formula & space group & system & functional & remark & result & experimental value \\
\hline
Fe5Co4Pd & P4/mmm & - & DFT (PBE) & - & calculated density 8.614 g cm⁻³; average nearest-neighbor distance 2.476 Å; unit-cell parameter a 2.798 Å; cell parameter along the c axis 15.30 Å; ⟨d⟩ from the Pd site to its 8 NNs 2.691 Å & - \\
V2Se5 & Pbam & - & LAK & - & mean density of states in a window of roughly ±0.4 eV centred on E_F 0.639 states/eV per atom & - \\
CaNiGeH & P4/nmm & - & DFT (PBEsol) & - & cell volume per atom 14.7 Å³/atom & volume = 15.56 Å³/atom (diffraction) \\
WMoP2I2 & P-6m2 & - & r2SCAN+rVV10 & doubtful: it includes the strain energy of another functional's geometry & E_form 0.25 eV atom⁻¹ & - \\
CuHgSBr & Pmma & under biaxial strain of +3% in the (100) plane, other dimensions fixed & DFT (PBE) & - & effective mass of electrons 0.28 m₀ & - \\
CaNaO2 & P4/mmm & - & SevenNet-0 (machine-learned potential) & - & elastic stiffness coefficient c44 24.78 GPa; isotropic Poisson ratio (VRH) 0.297; speed of sound (longitudinal, polycrystalline) 6.425 km/s; aggregate shear-wave velocity V_S 3.452 km/s; Debye temperature (elastic) 476.5 K & - \\
Au2PbS3 & Cc & +0.5% uniaxial strain along [010] & PET-OMat-S (machine-learned potential) & doubtful & cell volume per atom 35.4 Å³/atom & - \\
sphalerite zinc(II) selenide & - & - & r2SCAN+D4 & - & bulk modulus 67 GPa & bulk modulus = 62 GPa (zincblende, ultrasonic) \\